Computed values

LAK predicts that trigonal Cs3HF2 (#164) has a theoretical band gap of 3.50 eV.

HSE predicts that AlB2-type tantalum diboride (#191) ((10-10) biaxial strain, ε = +1.2%) has a theoretical band gap of 0.00 eV. When unstrained TaB2 (P6/mmm) is measured, the band gap is 0 eV (metallic, no gap).

DD-RSH-CAM gives rhombohedral CdBe6S7 (#160) a theoretical band gap of 3.15 eV.

HSE predicts that Al2NP (P-4m2) (-0.8% uniaxial strain along [100]) has a theoretical band gap of 0.00 eV.

HSE gives cubic CaAg2In (#225) (at p = 4.5 GPa) a theoretical band gap of 0.00 eV.

HSE06+D3(BJ) predicts that YInSe3 (P3m1) has a theoretical band gap of 1.49 eV.

PBE0 gives alpha-V2O5 (Pmmn) a theoretical band gap of 4.18 eV. In experiments on it, the band gap is 2.2 eV (indirect).

GGA-PBEsol gives SrPbCl4 (P4/mmm) (on the lattice of BaPbCl4) a theoretical band gap of 3.19 eV.

B1WC gives rhombohedral In3Ga2As5 (#160) a theoretical band gap of 0.36 eV.

r²SCAN gives trigonal RbKZn2P2 (#164) a theoretical band gap of 1.22 eV.

HISS gives quaternary Heusler MnCoNiSn a theoretical band gap of 0.00 eV.

WC gives tetragonal PbTiO3 (P4mm) a theoretical band gap of 1.79 eV.

GW (G₀W₀@PBE) gives orthorhombic BeCdO2 (#31) a theoretical band gap of 2.46 eV.

HSE gives tetragonal CaPtCN (#129) a theoretical band gap of 0.00 eV.

HSE predicts that tetragonal Al5As2Sb3 (#119) ((001) biaxial strain, ε = -1%) has a theoretical band gap of 1.42 eV.

r²SCAN gives monoclinic BaCa3P4As4 (#8) a theoretical band gap of 0.00 eV.

r²SCAN predicts that cubic Ce3AlN (#221) has a theoretical band gap of 0.00 eV.

HSE06+D3 gives monoclinic AuAsS2 (#6) (using the AuPS2 cell parameters) a theoretical band gap of 1.06 eV.

r²SCAN gives tetragonal tin(IV) selenide (SnSe2) (#122) a theoretical band gap of 1.70 eV. When SnSe2 (phase not stated) is measured, the band gap is 1.0 eV (single crystal, indirect, forbidden transitions, optical absorption).

HSE gives trigonal BeZn2Se3 (#156) (at p = 1 GPa) a theoretical band gap of 3.02 eV.

OFR2 predicts that tetragonal Ca2HfSe4 (#139) has a theoretical band gap of 0.00 eV.

RS-DDH gives hexagonal BaZnBO3F (#174) a theoretical band gap of 7.01 eV. As measured, it has an optical gap of 5.56 eV (UV cut-off).

HSE predicts that hexagonal Rb2AgAuTe2 (#187) (using the K2AgAuTe2 cell parameters) (remark: doubtful) has a theoretical band gap of 0.20 eV.

r²SCAN gives monoclinic In2BiSbTe4 (#10) a theoretical band gap of 0.00 eV.